Computed values

TiNb3C2N2 (P3m1), -0.5% biaxial strain in the (0001) plane by r2SCAN -> cell parameter a 2.982 Å, cell parameter along the c axis 22.63 Å, ρ 7.215 g/cm^3, ⟨d_NN⟩ 2.206 Å, minimum first-shell coordination distance d_min of N 2.209 Å, largest N–ligand distance in the first coordination shell 2.285 Å
hcp Co (P6_3/mmc), -0.8% biaxial strain in the (0001) plane by PBEsol -> cell parameter a 2.435 Å, cell parameter along the c axis 3.989 Å, ρ 9.556 g/cm^3, ⟨d_NN⟩ 2.435 Å, minimum first-shell coordination distance d_min of Co 2.435 Å, largest Co–ligand distance in the first coordination shell 2.440 Å [expt.: unstrained Co (hcp, P63/mmc): a = 2.5, c = 4.06 Å, density 8.8 g/cm³ (298 K)]
ordered PbS0.25Se0.25Te0.5 (Pmm2) by PBE -> cell parameter a 4.463 Å, b-axis lattice constant 6.382 Å, cell parameter along the c axis 8.980 Å, ρ 7.760 g/cm^3, ⟨d_NN⟩ 3.086 Å
ordered GeTe0.25Se0.75 (R3m), +1.2% uniaxial strain along [0001] by PBEsol -> cell parameter a 7.957 Å, cell parameter along the c axis 10.20 Å, ρ 5.835 g/cm^3, ⟨d_NN⟩ 2.672 Å, minimum first-shell coordination distance d_min of Ge 2.651 Å, largest Ge–ligand distance in the first coordination shell 3.081 Å
ErFe4Co5Ge4 (I4/mcm) by PBE -> cell parameter a 7.867 Å, cell parameter along the c axis 11.80 Å
Bi5Sb3 (R3m), at 1.5 GPa by r2SCAN -> cell parameter a 8.890 Å, cell parameter along the c axis 11.71 Å, ρ 8.762 g/cm^3, ⟨d_NN⟩ 2.995 Å, minimum first-shell coordination distance d_min of Sb 2.987 Å, largest Sb–ligand distance in the first coordination shell 2.993 Å
ordered ReS1.25Se0.25Te0.5 (P3m1), at 2 GPa by r2SCAN+D3(BJ) -> cell parameter a 3.227 Å, ρ 9.127 g/cm^3, ⟨d_NN⟩ 2.445 Å, avg. NN distance at the Re site (6 neighbors) 2.488 Å
Zr2RuPtNi2Si4 (C222) by PBE -> cell parameter a 5.429 Å, b-axis lattice constant 10.08 Å, cell parameter along the c axis 5.433 Å, ρ 7.910 g/cm^3, ⟨d_NN⟩ 2.451 Å